First-principles data

With DFT (LDA), we obtain for rhombohedral Bi2Ca3Te6 [R-3m, rhombohedral] (compare: mixture) a DFT-LDA atomic volume of 31.37 Å^3/atom and a LDA formation energy of -1.015 eV atom⁻¹.
Calculations on monoclinic VTa5C6 [C2/m, monoclinic] (compare: elements) with DFT (LDA) yield a DFT-LDA atomic volume of 10.45 Å^3/atom, a LDA formation energy of -0.643 eV atom⁻¹ and a LDA max. site moment of 0.00 Bohr magnetons.
With DFT (LDA), we obtain for monoclinic Sc6GeS5 [C2/m, monoclinic] (compare: mixture) a DFT-LDA atomic volume of 17.06 Å^3/atom and a LDA formation energy of -1.919 eV atom⁻¹.
With DFT (LDA), we obtain for trigonal Ta2Sr4O9 [P-3c1, trigonal] (compare: structure) a DFT-LDA atomic volume of 14.54 Å^3/atom and a LDA formation energy of -3.311 eV atom⁻¹.
Calculations on orthorhombic TiGeSi [Cmcm, orthorhombic] (compare: mixture) with DFT (LDA) yield a DFT-LDA atomic volume of 14.44 Å^3/atom and a LDA formation energy of -0.596 eV atom⁻¹.
With DFT (LDA), we obtain for monoclinic GaNiY2 [P2_1/m, monoclinic] (compare: elements) a DFT-LDA atomic volume of 20.29 Å^3/atom and a LDA formation energy of -0.542 eV atom⁻¹.
With DFT (LDA), we obtain for TaFeSi [Pnma] (compare: elements) a DFT-LDA atomic volume of 12.76 Å^3/atom, a LDA formation energy of -0.682 eV atom⁻¹ and a LDA max. site moment of 0.00 Bohr magnetons.
With DFT (LDA), we obtain for tetragonal Co3Fe2Mn [P4/mmm, tetragonal] (compare: elements) a DFT-LDA atomic volume of 10.67 Å^3/atom, a LDA formation energy of 0.129 eV atom⁻¹ and a LDA max. site moment of 2.68 Bohr magnetons.
Calculations on ZrPdSb [Pnma] (compare: mixture) with DFT (LDA) yield a DFT-LDA atomic volume of 18.76 Å^3/atom and a LDA formation energy of -0.813 eV atom⁻¹. Experimentally, it has a volume of 19.17 Å³/atom (diffraction).
Calculations on Mn3CoSi4 [R3] (compare: elements) with DFT (LDA) yield a DFT-LDA atomic volume of 10.69 Å^3/atom, a LDA formation energy of -0.567 eV atom⁻¹ and a LDA max. site moment of 0.17 Bohr magnetons.
Calculations on triclinic Zr15N16 [P-1, triclinic] (compare: elements) with DFT (LDA) yield a DFT-LDA atomic volume of 11.86 Å^3/atom and a LDA formation energy of -2.090 eV atom⁻¹.
With DFT (LDA), we obtain for hexagonal GaZnLa [P6_3/mmc, hexagonal] (compare: structure) a DFT-LDA atomic volume of 21.70 Å^3/atom and a LDA formation energy of -0.519 eV atom⁻¹.